DFT results

PBEsol predicts that BeCdPo2 in Pmn21 has a mean atomic volume of 30.3 Å³/atom.
HISS gives SrRu2P2 in I4/mmm a density of states within about 0.2 eV of the Fermi energy of 0.213 states/eV per atom.
r2SCAN+SOC predicts that orthorhombic AlGaNbTi in No. 47 (under biaxial strain of -2% in the (100) plane) has a density of states within about 0.2 eV of the Fermi energy of 0.490 states/eV per atom, an average vF of 5.304 10⁵ m/s, a strain energy Es of 5.822 meV atom⁻¹ and a mean in-plane stress σ∥ (positive = tensile) of -3.274 GPa.
r2SCAN predicts that KCdPO4 in I-4 (remark: doubtful) has a harmonic mean of the directional hole effective masses of 6.401 m_0.
r2SCAN+D3(BJ) gives tetragonal Au₂NaCl₃ in No. 139 a calculated band gap Eg of 0.58 eV.
MACE-MPA-0 (machine-learned potential) predicts that hexagonal SnZr₂N in No. 194 (remark: without LO-TO splitting) has a highest Γ-point phonon frequency of 444 1/cm.
r2SCAN gives orthorhombic ordered Sr₀.₅Ca₀.₅O in No. 62 a density of 4.199 g/cm3, an average distance from each atom to its closest neighbor of 2.349 Å, a lattice parameter a of 6.075 Å, a unit-cell edge length b of 3.508 Å, a c lattice constant of 11.86 Å and an average distance from the Ca site to its 4 nearest neighbors of 2.278 Å.
rVV10 gives trigonal CdSnTe₂ in No. 156 (under biaxial strain of +1.5% in the (0001) plane) a wavenumber of the lowest-lying optical phonon at the Brillouin zone centre (negative if imaginary) of 13.21 1/cm.
r2SCAN gives monoclinic lanthanum diselenide in No. 12 a formation energy from the elements of -1.95 eV atom⁻¹.
PBEsol+D3(BJ) gives LiNa2BiBr6 in R3 a harmonic mean of the directional hole effective masses of 2.715 m_0.
PET-OMAD-S (machine-learned potential) predicts that orthorhombic ordered Mg₀.₆Zn₀.₄O in No. 71 has a mean atomic volume of 9.5 Å³/atom.
AM05 predicts that trigonal Nb₂Ta₂CN in No. 156 (under biaxial strain of -2% in the (11-20) plane) has a mean atomic volume of 13.1 Å³/atom.
PBEsol predicts that tetragonal Pd₅YSi in No. 123 has a calculated band gap Eg of 0.00 eV.
SCAN+rVV10 predicts that monoclinic SbN₂SeS in No. 12 has a mean atomic volume of 23.7 Å³/atom.
In the lab, PbSe (Fm-3m) shows a volume of 28.67 Å³/atom (298 K, diffraction). HSEsol gives rock-salt PbSe in Fm-3m a mean atomic volume of 28.3 Å³/atom.
MS2 gives Cs3RbS2 in P-4m2 a calculated band gap Eg of 2.33 eV.
r2SCAN gives trigonal YNaSe₂ in No. 164 a calculated band gap Eg of 2.26 eV.
PBEsol gives orthorhombic Fe₄Y₂Si₃Ge in No. 38 (under biaxial strain of +1.2% in the (001) plane) a mean atomic volume of 14.9 Å³/atom.
r2SCAN gives tetragonal PdRb₂F₅ in No. 123 (under biaxial strain of -1.2% in the (100) plane) a density of states within about 0.2 eV of the Fermi energy of 0.064 states/eV per atom, a strain energy Es of 1.542 meV atom⁻¹ and a mean in-plane stress σ∥ (positive = tensile) of -1.098 GPa.
PBEsol gives monoclinic Mg₃BeTe₄ in No. 8 a formation energy from the elements of -0.67 eV atom⁻¹.
r2SCAN gives CaHOBr in P63mc a density of 3.282 g/cm3, an average distance from each atom to its closest neighbor of 1.769 Å, a lattice parameter a of 3.928 Å, a c lattice constant of 10.38 Å and an average distance from the Ca site to its 3 nearest neighbors of 2.350 Å.
HSE06 predicts that monoclinic AuAgV₁₀ in No. 12 has a calculated band gap Eg of 0.00 eV.
r2SCAN+D3(BJ)-ATM gives Ba2N2Te in C2/m a mean atomic volume of 27.6 Å³/atom.
AFQMC gives tetragonal sodium tellurate in No. 121 an atomization energy per atom of 3.672 eV atom⁻¹.